Simulation summary

HSE06@PBE predicts that LiAgPdO2 (Imm2) has a calculated VBM–CBM gap of 2.1 eV. DFT (r2SCAN) gives rhombohedral Ta2CuLiO6 (R-3, #148) (superlattice with a 2 + 2 repeat) a calculated VBM–CBM gap of 1.1 eV. DFT (r2SCAN) gives InScN2 (P3m1) a calculated VBM–CBM gap of 1.9 eV. hybrid DFT (HSE06) gives a 2D sheet of MoSSe (bilayer, 0° twist, S at the hollow site) a calculated VBM–CBM gap of 1.4 eV. hybrid DFT (HSE06) predicts that a 2D sheet of GeBiSbSe4 has a calculated VBM–CBM gap of 0.4 eV. PBE+rVV10L predicts that Cu4TiS4 (I-42m) has a calculated VBM–CBM gap of 1.4 eV. GFN1-xTB (tight binding) predicts that B2NP (R3m) has a calculated VBM–CBM gap of 1.5 eV. DFT-PBE predicts that hexagonal TaC (P-62m, #189) has a calculated VBM–CBM gap of 0.0 eV. DFT-PBE gives hexagonal WS2 (P63/mmc, #194) a calculated VBM–CBM gap of 0.9 eV. Measurements on it find a band gap of 1.38 eV. hybrid DFT (HSE06) gives a 2D sheet of TiS2 a calculated VBM–CBM gap of 0.6 eV. HSE03 gives anatase HfO2 (I41/amd, #141) a calculated VBM–CBM gap of 5.9 eV. As measured, HfO2 (monoclinic, P21/c) has a band gap of 5.7 eV. DFT (LDA) gives rhombohedral Cu3Ir (R-3m, #166) a calculated VBM–CBM gap of 0.0 eV.